Simulation summary

formula; symmetry; case; theory; remark; result; expt.
trigonal NbSbBr; #156; -1% biaxial strain in the (0001) plane; vdW-DF-cx; -; "density of electronic states g(E) within roughly 0.2 eV on either side of the Fermi level 0.614 states/eV per atom; Fermi velocity averaged over the Fermi surface 3.829 10⁵ m/s; strain energy per atom 2.204 meV per atom; mean biaxial stress (tension positive) -1.738 GPa"; -
Mn4N; P-43m; -; DFT (LDA); -; density of electronic states g(E) within roughly 0.2 eV on either side of the Fermi level 1.261 states/eV per atom; -
A15 V₃Co; -; -; revTPSS; doubtful; density of electronic states g(E) within roughly 0.2 eV on either side of the Fermi level 0.722 states/eV per atom; -
hexagonal CsTiCl₃; #194; -1.5% biaxial strain in the (0001) plane; DFT-r2SCAN; -; "density of electronic states g(E) within roughly 0.2 eV on either side of the Fermi level 0.503 states/eV per atom; spin polarisation in the vicinity of the Fermi level 99.99 %"; -
tetragonal TcO₂; #136; -; DFT-PBE; -; "density of electronic states g(E) within roughly 0.2 eV on either side of the Fermi level 0.649 states/eV per atom; ΔE (vs. P21/c phase) 49.28 meV per atom"; -
orthorhombic ordered Zr₀.₅Ti₀.₅Si; #31; -; DFT-PBEsol; -; density of electronic states g(E) within roughly 0.2 eV on either side of the Fermi level 0.293 states/eV per atom; -
PbZnSiS4; R3m; -; DFT (LDA); -; density of electronic states g(E) within roughly 0.2 eV on either side of the Fermi level 0.245 states/eV per atom; -
trigonal ordered Ta₀.₅Nb₀.₅N; #156; -; r2SCAN+SOC; -; "density of electronic states g(E) within roughly 0.2 eV on either side of the Fermi level 0.223 states/eV per atom; Fermi velocity averaged over the Fermi surface 3.348 10⁵ m/s"; -
orthorhombic Ti₂TaMo₃; #65; +2% biaxial strain in the (001) plane; DFT-PBE; -; density of electronic states g(E) within roughly 0.2 eV on either side of the Fermi level 1.012 states/eV per atom; -
tetragonal LaRu₂Ge₂; #139; -; DFT-PBEsol; -; density of electronic states g(E) within roughly 0.2 eV on either side of the Fermi level 0.482 states/eV per atom; -
tetragonal MnSi₂; #140; -; DFT-r2SCAN; -; density of electronic states g(E) within roughly 0.2 eV on either side of the Fermi level 0.503 states/eV per atom; -
NbWS4; Cm; on the lattice of NbWSe4; DFT (LDA); -; density of electronic states g(E) within roughly 0.2 eV on either side of the Fermi level 0.418 states/eV per atom; -
Ir2Ni2SiGe3; Pm; -; DFT-PBE; -; density of electronic states g(E) within roughly 0.2 eV on either side of the Fermi level 0.323 states/eV per atom; -
tetragonal VSi₂; #139; -; optB88-vdW; -; "density of electronic states g(E) within roughly 0.2 eV on either side of the Fermi level 0.424 states/eV per atom; Fermi velocity averaged over the Fermi surface 4.895 10⁵ m/s"; -
rock-salt TiN; #225; -; RPBE; -; "density of electronic states g(E) within roughly 0.2 eV on either side of the Fermi level 0.437 states/eV per atom; Fermi velocity averaged over the Fermi surface 6.870 10⁵ m/s"; -
Ga2Se2Te; R-3m; -; DFT (LDA); -; "density of electronic states g(E) within roughly 0.2 eV on either side of the Fermi level 0.307 states/eV per atom; modulus of rigidity (Hill average) 20.38 GPa; Hill-averaged Young's modulus 53.78 GPa; elastic constant C11 117.8 GPa; elastic constant C12 45.98 GPa; elastic constant C13 34.46 GPa"; -
hexagonal Hf₂NbMoN₄; #187; -; DFT-PBE; -; density of electronic states g(E) within roughly 0.2 eV on either side of the Fermi level 0.428 states/eV per atom; -
trigonal Ge₂SbGaTe₅; #156; -3% biaxial strain in the (0001) plane; r2SCAN+rVV10; -; density of electronic states g(E) within roughly 0.2 eV on either side of the Fermi level 0.328 states/eV per atom; -
MoSi2-type Au₂Al; -; -; AM05; -; "density of electronic states g(E) within roughly 0.2 eV on either side of the Fermi level 0.238 states/eV per atom; Fermi velocity averaged over the Fermi surface 11.55 10⁵ m/s; directionally averaged bare plasma frequency 7.440 eV; ħω_p,ab 7.915 eV; c-axis unscreened plasma energy 6.383 eV; direction-averaged resistivity scaling figure of merit (ρ0λ) 10.94 10⁻¹⁶ Ω m²"; -
monoclinic ordered Ta₀.₅Nb₀.₅Re; #12; -; DFT-r2SCAN; -; "density of electronic states g(E) within roughly 0.2 eV on either side of the Fermi level 0.500 states/eV per atom; Fermi velocity averaged over the Fermi surface 6.920 10⁵ m/s"; -
monoclinic CoCrGe₂; #4; -; vdW-DF2; -; "density of electronic states g(E) within roughly 0.2 eV on either side of the Fermi level 0.698 states/eV per atom; spin polarisation in the vicinity of the Fermi level -10.82 %; largest atomic spin magnetic moment 0.959 Bohr magnetons"; -
tetragonal Al₂Cu; #123; -; DFT (LDA); -; "density of electronic states g(E) within roughly 0.2 eV on either side of the Fermi level 0.273 states/eV per atom; Fermi velocity averaged over the Fermi surface 11.16 10⁵ m/s; ΔE (vs. C2/m phase) 22.90 meV per atom"; -
trigonal Fe₂Ni; #164; -; DFT-PBEsol; -; "density of electronic states g(E) within roughly 0.2 eV on either side of the Fermi level 1.018 states/eV per atom; Fermi velocity averaged over the Fermi surface 2.883 10⁵ m/s; spin polarisation in the vicinity of the Fermi level -40.21 %; largest atomic spin magnetic moment 2.451 Bohr magnetons"; -
hexagonal NbAs; #187; -; DFT-PBEsol; -; density of electronic states g(E) within roughly 0.2 eV on either side of the Fermi level 0.196 states/eV per atom; -
rhombohedral Zr₄CN₃; #166; +2.4% biaxial strain in the (0001) plane, other dimensions held; PW91; -; density of electronic states g(E) within roughly 0.2 eV on either side of the Fermi level 0.311 states/eV per atom; -
alpha-WSi₂; -; +2% biaxial strain in the (001) plane, other dimensions held; revTPSS; -; density of electronic states g(E) within roughly 0.2 eV on either side of the Fermi level 0.088 states/eV per atom; -
trigonal Cu₂ZnSnO₄; #164; -; DFT-PBEsol; -; density of electronic states g(E) within roughly 0.2 eV on either side of the Fermi level 0.578 states/eV per atom; -
cubic Ga₂Pb; #227; on the lattice of Au2Pb; PBE+rVV10L; -; density of electronic states g(E) within roughly 0.2 eV on either side of the Fermi level 0.434 states/eV per atom; -
orthorhombic SnAsGe₂; #25; -; DFT-r2SCAN; -; "density of electronic states g(E) within roughly 0.2 eV on either side of the Fermi level 0.363 states/eV per atom; Fermi velocity averaged over the Fermi surface 10.10 10⁵ m/s"; -
tetragonal NaGa₄; #139; -; DFT (LDA); -; density of electronic states g(E) within roughly 0.2 eV on either side of the Fermi level 0.207 states/eV per atom; -
B2 IrAl; -; -3% uniaxial strain along [111]; DFT (LDA); doubtful; density of electronic states g(E) within roughly 0.2 eV on either side of the Fermi level 0.240 states/eV per atom; -
beta-FeB; -; +1% biaxial strain in the (001) plane; DFT-PBE; -; "density of electronic states g(E) within roughly 0.2 eV on either side of the Fermi level 0.796 states/eV per atom; spin polarisation in the vicinity of the Fermi level -68.53 %; largest atomic spin magnetic moment 1.272 Bohr magnetons; strain energy per atom 2.240 meV per atom; mean biaxial stress (tension positive) 4.966 GPa"; unstrained FeB (Pnma): ordered moment = 1.1 μB (for Fe, 4 K, magnetisation)